Simulation summary

compound	space group	system	theory	result	measured
Sr3MoN4	Pbca, No. 61	-	r2SCAN	volume 18 Å³/atom	volume = 18.28 Å³/atom (diffraction)
Ag2HgGeSe4	I-4, No. 82	elements: metals	r2SCAN	formation energy of the most stable exchange antisite pair 0.17 eV	-
Ti2Ge3Si	C2221	interstitial Al	r2SCAN	voltage on addition of one Al atom -1.00 V; change in cell volume induced by one extra aluminum atom 25.5 Å3; total magnetic moment of the cell with one extra Al atom relative to the pristine cell 0.00 Bohr magnetons	-
Li2CdGeS4	Pmn21, No. 31	-	HSE06+D3	heat of formation -1.0 eV atom⁻¹	-